{"formula": "InNbO4", "sg": "P2/c", "case": "Si substituting for In, 1 in 4", "xc": "mTASK", "theoretical max. energy gap near E_F [eV]": 3.621, "theoretical HOMO-LUMO energy gap ΔE_HL [eV]": 0.388}
{"formula": "α-SrTa2O6", "xc": "evGW@r2SCAN", "theoretical max. energy gap near E_F [eV]": 5.351, "theoretical HOMO-LUMO energy gap ΔE_HL [eV]": 5.351, "lab value": "band gap = 4.4 eV (orthorhombic)"}
{"formula": "orthorhombic Pb4SeTe3", "sg": "Pmmm", "case": "neutral oxygen interstitial (O(i)), cell size N_atoms = 32", "xc": "r2SCAN+rVV10", "theoretical max. energy gap near E_F [eV]": 0.674, "theoretical HOMO-LUMO energy gap ΔE_HL [eV]": 0.674}
{"formula": "delafossite CuGaO2", "sg": "R-3m", "xc": "SCAN+rVV10", "theoretical max. energy gap near E_F [eV]": 1.203, "theoretical HOMO-LUMO energy gap ΔE_HL [eV]": 1.203, "lab value": "band gap = 2.55 eV (powder, optical absorption)"}
{"formula": "melilite-type Be2Y2SiO7", "case": "neutral antisite beryllium on the silicon sublattice (Be(Si)), cell size N_atoms = 48", "xc": "HSE", "theoretical max. energy gap near E_F [eV]": 5.652, "theoretical HOMO-LUMO energy gap ΔE_HL [eV]": 0.000, "total magnetization of the cell [Bohr magnetons]": 2, "largest atomic spin magnetic moment [Bohr magnetons]": 0.324}
{"formula": "LaTaO4", "sg": "Cmc21", "case": "Te substituting for Ta, 25% Te", "xc": "HSE", "theoretical max. energy gap near E_F [eV]": 2.017, "theoretical HOMO-LUMO energy gap ΔE_HL [eV]": 1.093, "total magnetization of the cell [Bohr magnetons]": 1, "largest atomic spin magnetic moment [Bohr magnetons]": 0.181}
{"formula": "monoclinic InClBr2", "sg": "C2", "xc": "HSE06+D3(BJ)", "theoretical max. energy gap near E_F [eV]": 3.872, "theoretical HOMO-LUMO energy gap ΔE_HL [eV]": 3.872}
{"formula": "KNaLaNbO5", "sg": "P4/nmm", "case": "Ge substituting for Nb, 1 in 4", "xc": "HSE", "theoretical max. energy gap near E_F [eV]": 3.681, "theoretical HOMO-LUMO energy gap ΔE_HL [eV]": 1.169, "total magnetization of the cell [Bohr magnetons]": 1, "largest atomic spin magnetic moment [Bohr magnetons]": 0.239}
{"formula": "YInV2O8", "sg": "I-4m2", "xc": "DFT-LDA", "theoretical max. energy gap near E_F [eV]": 2.370, "theoretical HOMO-LUMO energy gap ΔE_HL [eV]": 2.370}
{"formula": "PH4I", "sg": "P4/nmm", "case": "Ge substituting for P, 1 in 8", "xc": "r2SCAN+D3(BJ)", "theoretical max. energy gap near E_F [eV]": 4.261, "theoretical HOMO-LUMO energy gap ΔE_HL [eV]": 0.000}
{"formula": "monoclinic RbCuCl3", "sg": "C2/c", "xc": "HSE", "theoretical max. energy gap near E_F [eV]": 2.805, "theoretical HOMO-LUMO energy gap ΔE_HL [eV]": 2.607, "largest atomic spin magnetic moment [Bohr magnetons]": 0.656}
{"formula": "monoclinic Ba3Sc2Bi4", "sg": "C2/m", "case": "neutral bismuth vacancy defect (Vac(Bi)) (6-fold site), cell size N_atoms = 27", "xc": "HSE", "theoretical max. energy gap near E_F [eV]": 0.512, "theoretical HOMO-LUMO energy gap ΔE_HL [eV]": 0.512, "total magnetization of the cell [Bohr magnetons]": 3, "largest atomic spin magnetic moment [Bohr magnetons]": 0.761}